Formula, Space group, Case, Theory, Remark, Result, observed
Fe3Co3Ni2, Immm, -, r²SCAN, -, bulk modulus K 202 GPa, -
Al5As7Ga3P, Pm, uniaxial strain ε = -0.8% along [001], PET-OMAD-S (machine-learned potential), -, E_strained − E_unstrained 0.494 meV atom⁻¹; uniaxial tensile stress (negative in compression) -0.894 GPa, -
BiF6K, R-3, -, SevenNet-l3i5 (machine-learned potential), -, bulk modulus K 14 GPa, -
Au2Ni3Ti, Cmmm, -, GGA-PBEsol, -, average volume per atom 13.2 Å³ per atom, -
Ba2BrGaO3, P4/nmm, constrained to the Ba2InO3Br lattice, HSE06, -, CBM effective mass 0.34 m₀, -
BeP2, P2_1/c, 10 GPa, r²SCAN, -, average volume per atom 14.8 Å³ per atom, -
GeMgO3, R3, "biaxial ε∥ = -3.6%, (0001) plane", HSE06, -, average volume per atom 9.0 Å³ per atom, "unstrained GeMgO3 (C2/c): volume 10.88 Å³/atom (293 K, diffraction)"
Ta2Cr3C2N3, P3m1, -, GGA-PBEsol, -, DOS near EF (about ±0.2 eV) 0.237 states/eV per atom, -
Au2Cd3Sc2, C2/m, -, r²SCAN, -, DOS near EF (about ±0.2 eV) 0.434 states/eV per atom, -
TaTi3, I4/mmm, -, MACE-MPA-0 (machine-learned potential), doubtful: it relaxed to a cell whose proportions differ from the given one's by over 8%, stiffness matrix element C11 112.0 GPa; stiffness matrix element C12 149.5 GPa; stiffness matrix element C13 128.3 GPa; stiffness matrix element C33 189.3 GPa; stiffness matrix element C44 54.93 GPa, -
Rb2SiAsP, Ima2, -, HSE06, -, D_calc 3.227 g/cm^3; mean NN distance 2.764 angstrom; a-axis length 6.275 angstrom; length of lattice vector b 13.72 angstrom; cell length c 7.290 angstrom; mean distance between the rubidium site and the 10 closest atoms 3.643 angstrom, -
LaAuO2, P2/c, -, r²SCAN, -, formation enthalpy -2.39 eV per atom, -
As2N2OSTh4, C222, -, LDA (VWN), -, CBM effective mass 0.35 m₀, -
PSU, P4/nmm, -, r²SCAN, -, polycrystalline transverse sound velocity 2.733 km s⁻¹; θD^el 332.0 K, "Debye temperature 267 K (single crystal, calorimetric, low-temperature heat capacity)"
Ir2CoPdSi2, P3m1, -1% biaxial strain in the (0001) plane, HSEsol, -, theoretical bandgap energy 0.00 eV, -
Cl2Ti, Fmm2, "biaxial ε∥ = +0.5%, (010) plane", HSE06+D3, doubtful, CBM effective mass 1.03 m₀, -
HfO6TaV2, R3, constrained to the TiTaV2O6 lattice, GGA-PBEsol, -, net magnetization 0.36 Bohr magnetons per atom, -
PoSe3, Im-3m, -, HSE06, -, DOS near EF (about ±0.2 eV) 0.554 states/eV per atom; average Fermi velocity 13.00 10⁵ m/s, -
BrFeN3O3, P6_3mc, -, HISS, doubtful, hole effective mass mh* harmonically averaged over directions 4.615 m₀, -
RhSi2V5, P-4m2, -, TM, -, DOS near EF (about ±0.2 eV) 0.693 states/eV per atom, -
BaCdPt, P4/nmm, "biaxial ε∥ = +1.2%, (001) plane", GGA-PBEsol, -, DOS near EF (about ±0.2 eV) 0.314 states/eV per atom; E_strained − E_unstrained 0.990 meV atom⁻¹; half-trace of the in-plane stress tensor (compression negative) 0.543 GPa, -
AlTaN2O, P4mm, at 10 GPa, HSE06, doubtful, hole effective mass mh* harmonically averaged over directions 0.614 m₀, -
SiSnV6, Pm-3, -, r²SCAN, -, average volume per atom 13.9 Å³ per atom, -
BaLi4Sr2, Immm, -, r²SCAN, -, formation enthalpy 0.03 eV per atom, -